Computed values

formula  symmetry  theory  volume [Å³ per atom]  experiment
trigonal Li2 Mg1 S2  P-3m1  DFT-r2SCAN  16.1  -
triclinic Cl1 F2 H2 Hg4  P-1  r2SCAN+rVV10  19.5  -
antiperovskite Sr3SnO  -  DFT-r2SCAN  27.3  -
hexagonal Cu1 Ge1 Sc1  P-62m  DFT-r2SCAN  16.1  -
Ba3Mg4Cd2As6  P31m  DFT-r2SCAN  27.2  -
rock-salt CsBr  Fm-3m  r2SCAN+rVV10  47.1  -
triclinic Fe1 Li2 O4 V1  P1  r2SCAN+U  8.8  -
orthorhombic Ag1 Cs1 Te2 Zn1  Cmme  r2SCAN+rVV10  31.3  -
rhombohedral ordered Cs1.5Na1.5Bi  R-3m  r2SCAN+rVV10  47.0  -
pyrochlore Y2Ti2O7  -  DFT-r2SCAN  11.7  volume = 11.70 Å³/atom (293 K, diffraction)
Tb2CdTl3  Cmmm  DFT-r2SCAN  26.1  -
CaPd3C  Pm-3m  DFT-r2SCAN  15.3  -